Formula, Symmetry, Case, Functional, Result, measured
TaNb2C3, Immm, -, r2SCAN meta-GGA, rigidity modulus 221 GPa; E 540 GPa, -
Ti2AlGe3, Amm2, (001) surface, r2SCAN meta-GGA, r²SCAN ΔE_ads(O) -0.002 eV, -
hexagonal antiperovskite Ba3NaN, -, -, HSE06 hybrid DFT, computed energy band gap 0.00 eV, "band gap = 0 eV (metallic, no gap)"
tetragonal In4ZnHo5, "P4/mmm, No. 123", (110) face, r2SCAN meta-GGA, r²SCAN adsorption energy E_ads of molecularly adsorbed NH3 -1.13 eV, -
monoclinic SnTiCa2O6, "P2_1/c, No. 14", -, HSE06 hybrid DFT, computed energy band gap 4.08 eV, -
orthorhombic MoPrN2, "Pnma, No. 62", -, r2SCAN meta-GGA, rigidity modulus 102 GPa; E 248 GPa, -
cubic Sn12Au4Ca, "Im-3, No. 204", -, r2SCAN meta-GGA, density ρ 8.39 g/cm3; decomposition energy (negative if stable) 41 meV per atom; cohesive energy E_c 3.38 eV/atom; Fermi-level density of states 0.38 per eV per atom, -
orthorhombic ScGe, "Cmcm, No. 63", -, r2SCAN meta-GGA, atomic volume 19.1 Å^3/atom, -